Calculated properties

AgIn₃As₂Te₂ in Pmc2₁, orthorhombic
functional: r²SCAN+rVV10
computed band gap: 0.00 eV

Rb₂Ti₂O₅ in C2/m, monoclinic
functional: DFT-HSE06
computed band gap: 5.14 eV

NaAs₂F₇ in Pnnm, orthorhombic
functional: r²SCAN+rVV10
computed band gap: 5.55 eV

Ba₂SbTe in P2₁/c, monoclinic
functional: DFT-HSE06
computed band gap: 1.07 eV

FrCsTe in P6̄2m, hexagonal
functional: DFT-HSE06
computed band gap: 2.13 eV

NaHSO₄ in P2₁/c, monoclinic
functional: an optimally tuned hybrid
computed band gap: 10.44 eV

ZnBr₂ in P6₃mc, hexagonal
functional: DFT-HSE06
computed band gap: 4.55 eV

LiCuNbBr₇ in C2, monoclinic
functional: DFT-HSE06
computed band gap: 0.99 eV

GaSbO₄ in I4₁md, tetragonal
functional: r²SCANh
computed band gap: 2.79 eV

Cd₃AsAt₃ in Amm2, orthorhombic
functional: r²SCAN+rVV10
computed band gap: 1.01 eV

Mn₇Fe₂Sb₈ in Cm, monoclinic
functional: DFT-r2SCAN
computed band gap: 0.00 eV

Mg₂IrH₇ in Fm3̄m, cubic
functional: DFT-r2SCAN
computed band gap: 2.55 eV

Zr₂N₂Se in P6₃/mmc, hexagonal
functional: GW (G0W0 from r²SCAN)
computed band gap: 1.19 eV

YMn2Al3 in Cmmm
functional: DFT-r2SCAN
computed band gap: 0.00 eV

Lu₂Po₃ in R3̄m, rhombohedral
functional: HSE06+D3
computed band gap: 0.99 eV

RbIO4 in I41/amd
functional: G0W0 with spin-orbit coupling
computed band gap: 6.61 eV

SrCa₂P₂ in P6₃/mmc, hexagonal
functional: HSEsol
computed band gap: 2.01 eV

HgZnCrCl₄ in I4̄, tetragonal
functional: r²SCAN+U
computed band gap: 1.69 eV

CsPb₂F₅ in I4/mcm, tetragonal
functional: DFT-PBE
computed band gap: 4.08 eV

tetragonal double perovskite Sr₂CdWO₆ in I4/m, tetragonal
functional: r²SCANh
computed band gap: 4.45 eV

Cs₄BaU₃O₁₂ in I4̄m2, tetragonal
functional: DFT-HSE06
computed band gap: 3.57 eV

TiTcS₂Br₂ in Imm2, orthorhombic
functional: an optimally tuned hybrid with spin-orbit coupling
computed band gap: 1.07 eV

CsCu₂VS₄ in Pma2, orthorhombic
functional: DFT-HSE06
computed band gap: 2.02 eV

LiTaNb₂Se₆ in P6₃22, hexagonal
functional: r²SCAN+rVV10
computed band gap: 0.00 eV

Li₂CoSiO₄ in Pm, monoclinic
functional: r²SCAN+U
computed band gap: 3.84 eV

Ni₃TeO₆ in R3, rhombohedral
functional: DFT-r2SCAN
computed band gap: 1.71 eV
measured: optical gap 2.6 eV (roughly, the onset of strong interband transitions, at 4.2 and 300 K, from optical transmittance, on a single crystal)

Li₄Cr₃F₁₂ in Pnnn, orthorhombic
functional: r²SCAN+U
computed band gap: 2.28 eV

TlInS2 in I-4m2
functional: DFT-r2SCAN
computed band gap: 1.74 eV
measured: TlInS2 (layered, C2/c): band gap 2.28 eV (fundamental absorption edge)

OsNCl₃ in P4₂nm, tetragonal
functional: DFT-HSE06
computed band gap: 1.75 eV

LiCdCl₃ in R3̄m, rhombohedral
functional: DFT-HSE06
computed band gap: 4.15 eV

Cs₂CuTaS₄ in C2, monoclinic
functional: DFT-HSE06
computed band gap: 3.19 eV

Be2B2O5 in P21
functional: evGW0
computed band gap: 11.92 eV